Calculated properties

With revTPSS, we obtain for wurtzite AlN [P63mc] a theoretical band gap of 4.13 eV. As measured, it has a band gap of 6.2 eV (wurtzite, 298 K).
Calculations on BeZnSeTe [P3m1] (+1.5% biaxial strain in the (0001) plane, other dimensions held) with DFT-r2SCAN yield a theoretical band gap of 1.81 eV.
With DFT-r2SCAN, we obtain for VNbC [P3m1] (in the unit cell of TaNbC) a theoretical band gap of 0.00 eV.
Calculations on AgSn [P-3m1] (in the unit cell of AgAl) with BLYP yield a theoretical band gap of 0.00 eV.
With GW (G0W0@PBEsol), we obtain for B2PSb [P-4m2] (at 6 GPa) a theoretical band gap of 1.05 eV.
Calculations on marcasite-type OsP2 with PBE0 yield a theoretical band gap of 2.12 eV. As measured, it has a band gap of 1.13 eV (powder, 298 K, diffuse reflectance).
With GW (G0W0@PBE), we obtain for TiPtSi [F-43m] a theoretical band gap of 1.32 eV.
With mBJ, we obtain for Li3As [P63/mmc] (+3% uniaxial strain along [0001], other dimensions held) a theoretical band gap of 1.36 eV.